Q: What does HSEsol give for Ba4Ta2O9 (P63/m)?
A: The calculated band-gap energy is 5.64 eV.

Q: What does WC give for monoclinic InAlO3 (C2/m, monoclinic) (uniaxial strain ∥ [001]: +3%)?
A: The me* is 0.28 m_0.

Task: estimate the revTPSS result for rhombohedral AgCrS2 (R3m, rhombohedral) (under biaxial strain of -4.5% in the (0001) plane).
Answer: magnetic moment 0.75 μ_B/atom

Q: What does PBE give for hexagonal Ni2Ag2CdGe (P-6m2, hexagonal)?
A: The DOS within ~0.2 eV of EF is 0.538 states/eV per atom.

Task: estimate the r2SCAN+rVV10 result for monoclinic In2GaAlN4 (Pm, monoclinic).
Answer: calculated direct band gap 0.879 eV

Task: estimate the PBEsol result for monoclinic ordered Mg0.6Zn0.4O (C2/m, monoclinic) (uniaxial strain ∥ [001]: +3%).
Answer: maximum first-shell bond length around oxygen 2.153 Å and strain averaged over the two transverse directions -0.609 %

Q: What does rev-vdW-DF2 give for TiPbCSn (P3m1)?
A: The magnetic moment is 0.17 μ_B/atom.

Task: estimate the PBE result for monoclinic PtNi3Ge2Si2 (Pm, monoclinic).
Answer: V/N 13.8 Å^3/atom

Task: estimate the PBEsol result for Mn3FeSi4 (R3).
Answer: DOS within ~0.2 eV of EF 0.761 states/eV per atom, spin polarisation near the Fermi level -42.69 % and largest on-site spin moment 0.808 μB

Task: estimate the MACE-MPA-0 (machine-learned potential) result for cubic NbNi3 (Pm-3m, cubic).
Answer: Hill shear modulus 74.85 GPa, VRH-averaged elastic modulus E 199.6 GPa, second-order elastic constant C11 293.9 GPa, second-order elastic constant C12 151.8 GPa, second-order elastic constant C44 77.50 GPa and Voigt-Reuss-Hill Poisson ratio ν_VRH 0.333

Q: What does PBE+D3(BJ) give for hexagonal ordered In0.5Ga0.5S (P-6m2, hexagonal) (at 1.5 GPa) (remark: doubtful)?
A: The average ε∞ is 7.173.

Task: estimate the GFN1-xTB (tight binding) result for hexagonal ordered W0.25Mo0.75S2 (P-6m2, hexagonal) (under biaxial strain of -2.4% in the (0001) plane) (remark: doubtful: it relaxed to a cell whose proportions differ from the given one's by over 8%).
Answer: calculated band-gap energy 1.12 eV

Task: estimate the PBEsol result for rhombohedral TaMoCN (R3m, rhombohedral).
Answer: formation enthalpy -0.56 eV per atom

Task: estimate the MACE-MPA-0 (machine-learned potential) result for monoclinic Mn2PCl (Cm, monoclinic) (remark: doubtful: it relaxed to a cell whose proportions differ from the given one's by over 8%).
Answer: V/N 17.9 Å^3/atom

Task: estimate the r2SCAN result for monoclinic ordered Sn0.375Ge0.625 (Pm, monoclinic) (at 1 GPa).
Answer: DOS within ~0.4 eV of EF 0.050 states/eV per atom

Q: What does HSE06@PBE give for GeSi4C5 (P3m1) (on the lattice of SnSi4C5)?
A: The calculated band-gap energy is 2.40 eV.

Q: What does PW91 give for In2Ga3Sb5 (R3m)?
A: The formation enthalpy is -0.14 eV per atom.

Task: estimate the PBE result for wurtzite MgTe (P63mc, hexagonal).
Answer: V/N 34.5 Å^3/atom
When it is measured, the volume is 33.00 Å³/atom (diffraction).

Task: estimate the LDA result for cubic TaMnRuAl (F-43m, cubic) (under biaxial strain of -0.5% in the (001) plane).
Answer: magnetic moment 0.20 μ_B/atom

Task: estimate the optB88-vdW result for HfTiTaN3 (P-3m1) (P-3m1 order with 0% unlike pairs) (remark: doubtful: it includes the strain energy of another functional's geometry).
Answer: formation enthalpy -1.62 eV per atom

Task: estimate the PET-OMAD-S (machine-learned potential) result for Ru4Cu3Al3 (C2/m) (+3% biaxial strain in the (001) plane).
Answer: energy difference ΔE with respect to the unstrained lattice 10.78 meV per atom and ⟨σ∥⟩ (tension positive) 4.648 GPa

Task: estimate the r2SCAN+rVV10 result for monoclinic Mo4SSe3Te4 (Pm, monoclinic) (uniaxial strain ∥ [010]: -2.4%).
Answer: calculated direct band gap 1.091 eV

Task: estimate the PBE+D3 result for rhombohedral AlB3N4 (R3m, rhombohedral) (at 4.5 GPa).
Answer: V/N 6.9 Å^3/atom

Q: What does rSCAN give for orthorhombic TiSi (Cmmm, orthorhombic) (uniaxial strain ∥ [001]: +1%)?
A: The DOS within ~0.2 eV of EF is 0.537 states/eV per atom.

Q: What does PET-MAD-S 1.6 (machine-learned potential) give for ReO3-type AlF3 (under biaxial strain of -2% in the (001) plane)?
A: The V/N is 11.2 Å^3/atom.
Experiment gives unstrained AlF3 (R-3c) a volume of 10.90 Å³/atom (diffraction).

Task: estimate the LDA result for a 2D sheet of MoSSe.
Answer: calculated direct band gap 1.755 eV

Q: What does PBE+D3(BJ) give for tetragonal PbZnO2 (P4/nmm, tetragonal) (under biaxial strain of +3% in the (001) plane) (remark: doubtful)?
A: The hole conductivity effective mass (directional harmonic mean) is 0.752 m_0.

Q: What does SCAN give for tetragonal ordered HgSe0.25Te0.75 (I-42m, tetragonal) (remark: doubtful: it includes the strain energy of another functional's geometry)?
A: The formation enthalpy is -0.17 eV per atom.

Task: estimate the rev-vdW-DF2 result for trigonal MgGe2SnO5 (P3m1, trigonal) (remark: doubtful).
Answer: DOS within ~0.2 eV of EF 0.072 states/eV per atom

Task: estimate the vdW-DF-cx result for graphite (C) (P63/mmc) (+2.25% shear strain between [1-100] and [11-20]).
Answer: energy difference ΔE with respect to the unstrained lattice 5.794 meV per atom and stress in shear 9.692 GPa

Task: estimate the PET-MAD-S 1.6 (machine-learned potential) result for monoclinic Ir3Te5Se (Cm, monoclinic) (under biaxial strain of -0.8% in the (010) plane).
Answer: energy difference ΔE with respect to the unstrained lattice 1.728 meV per atom and ⟨σ∥⟩ (tension positive) -1.454 GPa

Q: What does PBEsol give for orthorhombic AlIn3Sb2P2 (Cmm2, orthorhombic) (at 3 GPa) (remark: doubtful: the gap is so narrow that the bands may be inverted)?
A: The me* is 0.06 m_0.